How well do first-principles methods describe C4H12N6O4S2 (C2/c)?

Volume. Calculations give 9.47 Å³/atom with r2SCAN+rVV10. Measurements give 10.26 Å³/atom (293 K, diffraction).